Compound & Symmetry & Case & Theory & Remark & Result & expt. \\
\hline
Mo$_2$ZrC & P6$_3$/mmc, hexagonal & - & HSE12s+SOC & - & calculated E$_g$ 0.00 eV & - \\
tellurium dioxide & C2/c, monoclinic & - & rVV10 & - & mean atomic volume 16.1 Å³/atom & TeO2 (P41212): volume = 14.70 Å³/atom (diffraction) \\
SrCuSn & P4/nmm & - & HSE06 hybrid DFT & without LO-TO splitting & highest-frequency Γ mode without LO–TO splitting 161 cm⁻¹ & - \\
YHBr$_2$ & P6$_3$/mmc, hexagonal & - & HSE06+D3 & - & mean atomic volume 22.6 Å³/atom & - \\
Ni$_2$V & Cmcm, orthorhombic & - & r2SCAN meta-GGA & - & E$_{form}$ -0.22 eV per atom & - \\
AlSnMn & P4$_2$/mmc, tetragonal & on the lattice of MnGaAl & HSE06 hybrid DFT & doubtful & lowest zone-center optical phonon frequency (negative if imaginary) -419.1 cm⁻¹ & - \\
AgPt$_4$Cd$_3$ & I4/mmm, tetragonal & - & r2SCAN meta-GGA & without LO-TO splitting & highest-frequency Γ mode without LO–TO splitting 177 cm⁻¹ & - \\
CuBa$_2$N$_2$ & I4/mmm, tetragonal & - & PBEsol+SOC & - & density of states within about 0.2 eV of the Fermi energy 0.722 states/eV per atom & - \\
InAlO2 & P63/mmc & - & LAK & - & calculated E$_g$ 0.00 eV & - \\
AgInSiSe4 & I-4 & - & GGA-PBEsol & doubtful & mean electronic dielectric constant ε$_∞$ 8.696; polarization-averaged long-wavelength refractive index 2.949 & - \\
RbCl$_2$F & P4/mmm, tetragonal & +1% uniaxial strain along [100] & HSE06 hybrid DFT & without LO-TO splitting & highest-frequency Γ mode without LO–TO splitting 496 cm⁻¹ & - \\
ZrBa$_2$GeO$_6$ & P4/mmm, tetragonal & - & GGA-PBEsol & - & mean atomic volume 13.3 Å³/atom & - \\
InBSb$_2$ & P$\bar{4}$m2, tetragonal & -1.6% uniaxial strain along [001] & GGA-PBEsol & - & density of states within about 0.2 eV of the Fermi energy 0.122 states/eV per atom; strain energy per atom 1.486 meV atom⁻¹; axial stress under uniaxial loading (tensile positive) -1.179 GPa & - \\
BiAlS$_2$ & P2/c, monoclinic & - & DFT-LDA & - & calculated E$_g$ 0.00 eV & - \\
AgCu$_2$Pd & P4/mmm, tetragonal & - & GGA-PBEsol & without LO-TO splitting & highest-frequency Γ mode without LO–TO splitting 229 cm⁻¹ & - \\
Al$_2$NbCu & P4/mmm, tetragonal & - & GGA-PBEsol & - & resistivity ρ at 300 K 7.8 μΩ·cm & - \\
Al$_2$Ni$_3$ZnTi$_2$ & P$\bar{4}$m2, tetragonal & - & MACE-MPA-0 (machine-learned potential) & - & K$_0$ 148 GPa & - \\
wurtz-stannite Cu$_2$MgSiS$_4$ & - & - & r²SCAN0 & - & calculated minimum direct band gap 4.084 eV & band gap = 3.2 eV (powder, UV/Vis/NIR diffuse reflectance) \\
Al$_2$Mo$_5$W & P$\bar{4}$m2, tetragonal & - & SevenNet-0 (machine-learned potential) & - & polycrystalline shear modulus in the Voigt-Reuss-Hill approximation 92.07 GPa; VRH-averaged elastic modulus E 245.7 GPa; elastic constant C$_{11}$ 404.7 GPa; elastic constant C$_{12}$ 162.4 GPa; elastic constant C$_{13}$ 166.1 GPa; elastic constant C$_{33}$ 427.9 GPa & - \\
AuAgCo$_2$Ca$_2$Ge$_4$ & C222, orthorhombic & - & PBEsol+SOC & not the ground state & magnetic moment per atom 0.23 μ_B/atom & - \\
Zn$_3$AgKO$_4$ & Cm, monoclinic & +0.8% biaxial strain in the (010) plane & HSE06 hybrid DFT & - & calculated minimum direct band gap 1.712 eV; strain energy per atom 0.862 meV atom⁻¹; average in-plane stress (tensile positive) 1.248 GPa & - \\
FePt2Ni & P4/mmm & -1.5% uniaxial strain along [001] & rev-vdW-DF2 & - & calculated E$_g$ 0.00 eV & - \\
potassium aluminate & P4$_1$2$_1$2, tetragonal & - & PET-MAD-S 1.6 (machine-learned potential) & - & mean atomic volume 14.6 Å³/atom & KAlO2 (Pbca): volume = 14.35 Å³/atom (300 K, diffraction) \\
Cu$_2$AuHf$_3$ & P4/mmm, tetragonal & - & GGA-PBEsol & - & density of states within about 0.2 eV of the Fermi energy 1.136 states/eV per atom; polycrystalline shear modulus in the Voigt-Reuss-Hill approximation 25.32 GPa; VRH-averaged elastic modulus E 71.87 GPa; elastic constant C$_{11}$ 164.2 GPa; elastic constant C$_{12}$ 131.6 GPa; elastic constant C$_{13}$ 145.1 GPa & - \\
CuV$_3$ & Cmmm, orthorhombic & at 10 GPa & HSE06 hybrid DFT & without LO-TO splitting & highest-frequency Γ mode without LO–TO splitting 283 cm⁻¹ & - \\
AgAu$_3$ & Pmm2, orthorhombic & - & r²SCAN+SOC & - & density of states within about 0.2 eV of the Fermi energy 0.325 states/eV per atom; Fermi-surface average of v$_F$ 10.31 10⁵ m/s & - \\
Lu$_3$SeP$_2$ & Immm, orthorhombic & - & PET-OMat-S (machine-learned potential) & - & mean atomic volume 21.6 Å³/atom & - \\
YNi2 & Fd-3m & on the lattice of CmNi2 & r2SCAN meta-GGA & - & density of states within about 0.2 eV of the Fermi energy 0.505 states/eV per atom; largest atomic spin magnetic moment 0.000 μB & - \\
Cu$_2$Ta$_3$ & I4/mmm, tetragonal & - & HSEsol & - & calculated E$_g$ 0.00 eV & - \\
AlRh$_5$CoMo & Pmmm, orthorhombic & - & PET-OMat-S (machine-learned potential) & - & E$_{form}$ -0.35 eV per atom & - \\
Pb5SnS4Se2 & P-3m1 & +2.4% biaxial strain in the (11-20) plane, other dimensions held & GGA-PBEsol & without LO-TO splitting & highest-frequency Γ mode without LO–TO splitting 214 cm⁻¹ & - \\
K$_6$OTe$_2$ & Fm$\bar{3}$m, cubic & - & GGA-PBEsol & - & hole conductivity effective mass (directional harmonic mean) 0.636 m0; polycrystalline shear modulus in the Voigt-Reuss-Hill approximation 9.00 GPa; VRH-averaged elastic modulus E 22.25 GPa; elastic constant C$_{11}$ 27.50 GPa; elastic constant C$_{12}$ 7.35 GPa & - \\